{"formula": "BaSrAuP", "sg": "F-43m", "xc": "HSE", "calculated minimum vertical gap between the valence and conduction bands [eV]": 1.33}
{"formula": "Cu8Li15MgSn8", "sg": "F-43m", "xc": "r²SCAN", "lowest plasma energy ħω_p over all polarisations [eV]": 6.30, "ratio of the second-largest to the largest principal plasma energy": 1, "total solar absorptance of a smooth, flat surface [%]": 33, "daylight transmittance at a film thickness of 10 nm [%]": 85, "localized surface plasmon resonance quality factor −ε_1/ε_2 at 633 nm": 1.72, "R at 633 nm [%]": 62}
{"formula": "Ga4O8Sn", "sg": "C2/m", "case": "temperature: 300", "xc": "HSE", "lattice thermal conductivity along the c axis at room temperature (BTE, HSE06) [W/(m·K)]": 11.34}
{"formula": "(10-13)-oriented CuP5S3Y8 surface", "sg": "P6_3/mmc", "xc": "r²SCAN", "surface energy [J/m^2]": 1.64}
{"formula": "ZrNbO3N", "sg": "Pca21", "xc": "HSE", "remark": "without LO-TO splitting", "highest-frequency Γ mode without LO–TO splitting [1/cm]": 847}
{"formula": "O13Ta2Ti4", "sg": "C2/c", "xc": "r²SCANh", "net magnetic moment μ [μ_B/atom]": 0.00}
{"formula": "BaNiO3", "sg": "P6_3cm", "case": "temperature: 300", "xc": "r²SCAN", "maximum directional lattice thermal conductivity at room temperature from the Boltzmann transport equation with r2SCAN [W/(m·K)]": 37.59, "lattice contribution to the thermal conductivity at room temperature (directional average, single isotope per element, r2SCAN + BTE) [W/(m·K)]": 15.63, "4ph scattering rate Γ_4ph normalised by the total rate for heat-carrying modes at room temperature (BTE with r2SCAN force constants) [%]": 11.7, "Λ_50 at room temperature (phonon BTE, r2SCAN) [nm]": 20.1, "lattice thermal conductivity κ_a at room temperature from r2SCAN BTE calculations [W/(m·K)]": 2.58, "component of the lattice thermal conductivity tensor along b at room temperature (DFT-r2SCAN, BTE) [W/(m·K)]": 2.58}
{"formula": "CoO4Ta", "sg": "P2_1/c", "xc": "HSE", "calculated E_g [eV]": 3.31}
{"formula": "Ca5Li2S8Si4", "sg": "P-3m1", "xc": "r²SCAN+rVV10", "elastic shear modulus [GPa]": 37, "Young's modulus (Y) [GPa]": 93}
{"formula": "Cl2Sr2Te5", "sg": "Cmcm", "xc": "rev-vdW-DF2", "E_f [eV atom⁻¹]": -1.23}
{"formula": "TiNb2O7", "sg": "P1", "xc": "HSE", "static dielectric constant": 38.3}
{"formula": "(100)-oriented Se5Ti surface", "sg": "P2_1/m", "xc": "r²SCAN+D4", "surface energy [J/m^2]": 0.07}
{"formula": "CaPt3O6", "sg": "Immm", "case": "(011) surface", "xc": "r²SCAN", "surface energy [J/m^2]": 1.09}
{"formula": "GeIrS", "sg": "P2_1/c", "xc": "r²SCAN+rVV10", "elastic shear modulus [GPa]": 110, "Young's modulus (Y) [GPa]": 272}
{"formula": "CaHgPo2", "sg": "R-3m", "xc": "r²SCAN+rVV10", "ρ [g/cc]": 8.33, "ΔE vs. competing phases [meV/atom]": 186, "cohesive energy per atom [eV atom⁻¹]": 2.62, "density of states at the Fermi level [per eV per atom]": 0.14}
{"formula": "N-phase NaNbO3", "xc": "QSGW", "QSGW direct band gap [eV]": 5.77, "expt.": "NaNbO3 (Pbcm): smallest direct gap 4.45 eV (295 K, spectroscopic ellipsometry)"}
{"formula": "RbBiO2", "sg": "Pbcn", "xc": "HSE", "calculated minimum vertical gap between the valence and conduction bands [eV]": 3.78}
{"formula": "(110)-oriented BiNaS2 surface", "sg": "C2/c", "xc": "r²SCAN", "surface energy [J/m^2]": 0.29}
{"formula": "CoFe3Si4", "sg": "P3", "xc": "GGA-PBEsol", "E_f [eV atom⁻¹]": -0.64}
{"formula": "MoTe14W6", "sg": "P6_3/m", "xc": "HSE", "atomic volume [Å3/atom]": 27.2}
{"formula": "YBe2(BO3)2(OH)·H2O", "sg": "P1", "xc": "r²SCAN+rVV10", "net magnetic moment μ [μ_B/atom]": 0.00}
{"formula": "Bi4O4Sb6Ta19Y4", "sg": "P1", "xc": "r²SCAN+rVV10", "incompressibility [GPa]": 136}
{"formula": "Si7C8P", "sg": "F-43m", "xc": "r²SCAN", "E_f [eV atom⁻¹]": -0.18}
{"formula": "AlNaTe4Zn2", "sg": "I-42m", "xc": "r²SCAN+rVV10", "E_f [eV atom⁻¹]": -0.62}